DFT results

Ag$_{3}$CoTi$_{4}$ (P4/mmm, No. 123) by r2SCAN+rVV10 => net magnetic moment 0.5 μB/atom
AuCu3-type Ga$_{3}$Np by GGA-PBEsol => volume 18 Å³/atom
IrRu$_{3}$ (P3m1, No. 156), (0001) in-plane biaxial strain of -1.2% by r²SCAN => density of states within about 0.4 eV of the Fermi level 0.788 states/eV per atom, energy relative to the unstrained cell 9.465 meV/atom, mean in-plane stress, positive in tension -9.466 GPa
NbAs2 (C2/m), -2% biaxial strain in the (100) plane by SevenNet-l3i5+D3(BJ) (machine-learned potential) => volume 17 Å³/atom; vs lab value: unstrained NbAs2 (C2/m): volume 18.01 Å³/atom (295 K, diffraction)
Pt$_{3}$Ti (Pmmn, No. 59) by GGA-PBEsol (remark: doubtful: two programs disagree under PBEsol) => refractive index at 589 nm 4.665, refractive index at 193 nm 1.088
Al$_{3}$GaInP$_{5}$ (R3m, No. 160), (0001) in-plane biaxial strain of +1.2% by GFN1-xTB (tight binding) => energy relative to the unstrained cell 2.772 meV/atom, mean in-plane stress, positive in tension 1.614 GPa
monoclinic barium bismuthate (C2/m, No. 12), [010], [100] shear strain component = +1.8% by GGA-PBEsol => energy relative to the unstrained cell 0.595 meV/atom, shear stress 0.645 GPa
AgCu$_{4}$Pd (F-43m, No. 216) by r²SCAN => lattice constant a 6.802 Å, density 9.888 g/cm³, mean distance to the nearest neighbour 2.542 Å
Ca$_{3}$O$_{6}$Se (R-3, No. 148) by WC => mean electron effective mass 0.67 m_e
Fe$_{8}$MnPdPt$_{2}$ (Amm2, No. 38) by HSE (remark: not the ground state; doubtful: it includes the strain energy of another functional's geometry) => formation energy -0.3 eV/atom
Ag$_{2}$PSbSr$_{2}$ (P-6m2, No. 187), (10-10) in-plane biaxial strain of +1.5% by HSE12s+SOC => energy relative to the unstrained cell 3.309 meV/atom, mean in-plane stress, positive in tension 1.305 GPa
Cu3Sn2Sb (P4/mmm) by AM05 => formation energy 0.2 eV/atom
hexaiodobenzene (C$_{6}$I$_{6}$) (P2$_{1}$/c, No. 14) by rVV10 => calculated band gap 1.0 eV
Ga$_{2}$Mg$_{6}$Ni (P-62m, No. 189) by SevenNet-l3i5 (machine-learned potential) => lowest optical phonon at the zone centre (negative if imaginary) 65.80 cm⁻¹
O$_{4}$TaTl (P2/c, No. 13) by r²SCAN => volume 13 Å³/atom
F$_{6}$OsPb (R-3m, No. 166) by SevenNet-0 (machine-learned potential) => lowest optical phonon at the zone centre (negative if imaginary) -69.30 cm⁻¹
Mg2CdZnO4 (P3m1), +1.2% biaxial strain in the (0001) plane by HISS => calculated band gap 3.0 eV
ordered Sb$_{2}$Se$_{0.5}$S$_{0.5}$ (P-3m1, No. 164) by HSE => density of states within about 0.4 eV of the Fermi level 0.421 states/eV per atom
CdO$_{4}$Pb$_{2}$Zn (Imm2, No. 44), pressurized to 2.5 GPa by GGA-PBEsol => mean electron effective mass 0.22 m_e
Ti2Nb2C3 (R-3m) by HSE => formation energy -0.8 eV/atom
Cd5NiO6 (P31m) by SevenNet-l3i5 (machine-learned potential) (remark: without LO-TO splitting) => highest zone-center phonon frequency 431 cm-1
Ge$_{4}$HfNi$_{2}$Ti (P4mm, No. 99) by HISS => volume 15 Å³/atom
Hg$_{2}$MgS$_{3}$ (Cc, No. 9), under uniaxial strain of -1.2% in the [010] direction by HSE => volume 25 Å³/atom
ordered W$_{1.5}$Mo$_{1.5}$Ni (P4mm, No. 99) by r²SCAN => density of states within about 0.2 eV of the Fermi level 0.765 states/eV per atom
CrO$_{6}$Sr$_{2}$Ta (Fm-3m, No. 225), magnetic moments reversed on every other (111) plane by r²SCAN => net magnetic moment 0.0 μB/atom
β-Zn2P2O7 (C2/m) by GGA-PBEsol => volume 11 Å³/atom; vs lab value: Zn2P2O7 (C2/c): volume 11.02 Å³/atom (350 K, diffraction)
Al$_{2}$HfN$_{4}$Zn (I-42m, No. 121) by r²SCAN => mean electron effective mass 0.49 m_e
C$_{2}$CoPu (Amm2, No. 38) by r²SCAN => density of states within about 0.2 eV of the Fermi level 0.610 states/eV per atom, mean Fermi velocity 1.006 10⁵ m/s, spin polarisation near the Fermi level 79.74 %, largest spin moment on one atom 4.550 μB
ZrMnNi6 (P4/mmm) by r²SCAN => volume 12 Å³/atom
Ag$_{2}$S$_{2}$Sr (I4$_{1}$/amd, No. 141) by GGA-PBEsol => formation energy -0.9 eV/atom
RuMn2Al3 (P4/mmm) by PBEsol+SOC => net magnetic moment 0.7 μB/atom
CaP$_{2}$SrZn (Cmc2$_{1}$, No. 36) by HLE17 => mean electron effective mass 0.39 m_e